* YZrF7 in P21: an estimate of Ce³⁺'s light (PBEsol ΔSCF and a learned potential's force constants) (remark: in a strongly distorted host) estimated ΔE_Stokes(Ce³⁺) 0.29 eV, estimated spectral width of each of the two luminescence bands of trivalent cerium at 300 K 232 meV
* Y2Si3O3N4 in P2_1: an estimate of Ce³⁺'s light (PBEsol ΔSCF and a learned potential's force constants) estimated ΔE_Stokes(Ce³⁺) 0.21 eV, estimated spectral width of each of the two luminescence bands of trivalent cerium at 300 K 195 meV